Calculated properties

As2 Ge2 Te5 [P-3m1], +1% uniaxial strain along [0001] by rev-vdW-DF2 -> volume 27.8 Å3/atom
As6 La5 Sc1 [C2/m] by PBEsol -> volume 27.1 Å3/atom
F4 Sn1 [C2/c] by rVV10 -> volume 12.0 Å3/atom [experimental value: F4 Sn1 (I4/mmm): volume 13.01 Å³/atom (diffraction)]
Co1 Ru1 Sb2 Ti2 [R3m] by BEEF-vdW -> volume 18.4 Å3/atom
Hf5 Te4 [I4/m], -0.5% biaxial strain in the (001) plane by r2SCAN -> volume 24.0 Å3/atom
In2 Se1 [C2/m], -2.4% biaxial strain in the (100) plane by PET-OMAD-S (machine-learned potential) -> volume 26.5 Å3/atom
Pb4SnSe2Te3 [I4mm] by PET-OMat-S (machine-learned potential) -> volume 32.9 Å3/atom
La2Sc4As2S [Cm] by r2SCAN+D3(BJ) -> volume 23.6 Å3/atom
Co6 N1 [P-31m] by MACE-MPA-0 (machine-learned potential) -> volume 10.1 Å3/atom
Ba2LaRuO6 [R-3], +2% uniaxial strain along [0001] by HSE06 -> volume 15.6 Å3/atom [experimental value: unstrained Ba2LaRuO6 (P-1): volume 15.59 Å³/atom (diffraction)]
N3 Ti4 [I4/mmm], at 10 GPa by r2SCAN -> volume 10.4 Å3/atom
Co3 Fe1 In4 Ti8 [P1], at 8 GPa by r2SCAN+rVV10 -> volume 15.5 Å3/atom
Ca1 Cd1 Cl6 In2 [R3] by PET-OMAD-S (machine-learned potential) -> volume 27.9 Å3/atom
Nb3 Ta10 [P-1], at 3 GPa by PBEsol -> volume 17.4 Å3/atom
CrRh6Pt [P4/mmm] by PBEsol -> volume 13.4 Å3/atom
Ag4 Co1 Cu5 [P3m1] by PBEsol -> volume 13.6 Å3/atom